Simulation summary

Formula & Symmetry & Case & Functional & Remark & Result & experiment \\
\hline
As$_{4}$Ga$_{3}$In$_{3}$P$_{2}$ & No. 156 & neutral vacant indium site (next to 1 As and 3 P), 48-atom cell & GGA-PBEsol & doubtful: the moment doesn't fit the electron count, so bands are partly filled on this k-mesh & total spin moment per cell 0.556 Bohr magnetons; maximum spin magnetic moment on a single atom 0.118 Bohr magnetons & - \\
B2 RuV & No. 221 & (110) face, 16.8 Å film & r2SCAN+SOC & - & surface energy 2.44 J/m2 & - \\
CsAuH3 & I4/mmm & - & r²SCAN & - & atomic volume 18.7 Å3/atom & - \\
PbSrTe$_{2}$ & No. 162 & - & N12 & - & ΔH$_{mix}$ relative to SrTe (P63/mmc) and PbTe (P63/mmc) -0.199 meV per atom & - \\
CsCl-type SbU & - & arsenic-for-antimony substitution, 1 in 16 & DFT-LDA & - & substitution energy E$_{sub}$ -0.62 eV & - \\
Mn$_{3}$Te$_{8}$V & No. 166 & 2D sheet, 1 layer & r2SCAN+rVV10 & - & DOS near E$_{F}$ (about ±0.2 eV) 0.440 states/eV per atom; DOS spin polarization near E$_{F}$ 78.21 %; maximum spin magnetic moment on a single atom 3.603 Bohr magnetons & - \\
O$_{8}$Sr$_{6}$Zr & No. 225 & sulfur-for-oxygen substitution (6-fold site), 3.12% S & HSE & - & a 10.23 Å; avg. dopant–NN distance (6 neighbors) 2.715 Å; volume change per atom 2.299 % & - \\
PtSe$_{4}$Te & - & neutral platinum-on-selenium antisite defect (next to 2 Pt and 1 Te) in a sheet, 36-atom cell & r²SCAN & - & vertical distance between the top and bottom atoms 3.185 Å; average displacement of first-nearest-neighbor atoms away from the defect site -0.034 Å; largest atomic shift in the host crystal 0.287 Å & - \\
GdLuO$_{3}$ & No. 62 & (001) face, 5.6 Å film & HISS & - & computed energy band gap 4.82 eV & - \\
Ag$_{4}$Se$_{4}$Si & No. 8 & (010) face, 17.6 Å film & HISS & - & computed energy band gap 0.96 eV & - \\
Ta2NbN3 & P63/mmc & neutral Nb vacancy, 48-atom cell, from the pure elements & HSE & doubtful: it includes the strain energy of another functional's geometry & E$_{form}$ 3.35 eV & - \\
CsP$_{2}$RbZn$_{2}$ & No. 164 & - & rev-vdW-DF2 & - & computed largest energy gap near the Fermi level 0.512 eV; computed gap between the highest occupied and lowest unoccupied levels 0.512 eV & - \\
ordered Si$_{0.5}$Ge$_{0.5}$ & No. 146 & neutral germanium-on-silicon antisite defect (next to 4 Ge), 32-atom cell, Ge-rich & HSE & doubtful: it includes the strain energy of another functional's geometry & E$_{form}$ 0.37 eV & - \\
eulytite (Bi$_{4}$O$_{12}$Si$_{3}$) & - & copper-for-bismuth substitution, 1 in 8 & r2SCAN+rVV10 & - & total spin moment per cell 2 Bohr magnetons; maximum spin magnetic moment on a single atom 0.943 Bohr magnetons & - \\
AsCNbTi & No. 187 & (11-20) face, 4.9 Å film & r²SCAN & - & workfunction 4.17 eV & - \\
BiPd$_{8}$Pt$_{2}$ & No. 2 & neutral vacant platinum site, 33-atom cell, from the pure elements & PET-OMAD-S (machine-learned potential) & - & E$_{form}$ 1.52 eV & - \\
Ca2RhAl3 & R-3m & Sr substituting for Ca, 1 in 8 & optB86b-vdW & doubtful: it includes the strain energy of another functional's geometry & substitution energy E$_{sub}$ 0.53 eV & - \\
CaGaPt & No. 187 & - & PET-MAD-S 1.6 (machine-learned potential) & - & atomic volume 21.8 Å3/atom & CaGaPt (Pnma): volume = 20.14 Å³/atom (diffraction) \\
Mg7PdC4 & Amm2 & middle pair & PBEsol+DMFT & - & maximum PM-phase persistent d-shell moment 0.021 Bohr magnetons; largest unscreened (instantaneous) d-shell local moment 0.622 Bohr magnetons & - \\
K2HfTeO6 & Fm-3m & neutral Hf vacancy, 40-atom cell & SCAN & - & total spin moment per cell 3.931 Bohr magnetons; maximum spin magnetic moment on a single atom 0.341 Bohr magnetons & - \\
S$_{7}$SeV$_{2}$W$_{2}$ & No. 8 & neutral vacant vanadium site (site 1 of 2), 24-atom cell & HSE06+D3(BJ) & doubtful: the cell, or its vacuum, may be too small for this result & DOS near E$_{F}$ (about ±0.4 eV) 0.068 states/eV per atom; DOS spin polarization near E$_{F}$ 64.38 %; total spin moment per cell 1.008 Bohr magnetons; maximum spin magnetic moment on a single atom 0.994 Bohr magnetons & - \\
AgO$_{2}$STl$_{5}$ & No. 123 & - & MACE-MPA-0 (machine-learned potential) & - & atomic volume 29.4 Å3/atom & - \\
La6Pt4CuAuIn6 & P-62m & - & r²SCAN & - & enthalpy of formation -0.97 eV per atom & - \\
ordered InSe$_{0.25}$S$_{1.75}$ & No. 8 & - & HSE06+D3(BJ) & - & enthalpy of formation -0.61 eV per atom & - \\
CrMnSi$_{2}$Y & No. 119 & lutetium-for-yttrium substitution, 1 in 5 & r²SCAN & - & DOS near E$_{F}$ (about ±0.4 eV) 0.499 states/eV per atom; DOS spin polarization near E$_{F}$ 12.45 %; total spin moment per cell 1.996 Bohr magnetons; maximum spin magnetic moment on a single atom 3.149 Bohr magnetons & - \\
F$_{4}$O$_{2}$Rb$_{2}$Te & No. 12 & (110) face, 5.2 Å film & HSE & - & average nearest-neighbor distance 2.107 Å; height difference between the highest and lowest nuclei in the film 3.310 Å; minimum nearest-neighbour distance 1.804 Å & - \\
Ba$_{2}$CaS$_{4}$Sr & No. 10 & - & GLLB-SC & - & computed energy band gap 4.43 eV & - \\
TeAsI & P21/m & - & HSE06+D3 & - & a 7.024 Å; cell length b 4.031 Å; lattice parameter c 7.048 Å; calculated density 5.486 g/cc; average nearest-neighbor distance 2.800 Å; conventional unit-cell parameter β 92.03 deg & - \\
Ta10Ge5Si & I422 & - & GGA-PBEsol & - & compression modulus 217 GPa & - \\
chalcopyrite As$_{2}$MgSi & No. 122 & - & HSE12 & - & computed energy band gap 2.04 eV & optical gap = 1.83 eV (at an unstated temperature) \\
P$_{4}$SiSnZn$_{2}$ & No. 82 & indium-for-silicon substitution, 1 in 5 & PET-OMat-S (machine-learned potential) & - & substitution energy E$_{sub}$ 0.70 eV & - \\
Ba$_{2}$NSbSr & No. 123 & - & vdW-DF2 & - & computed energy band gap 0.00 eV & - \\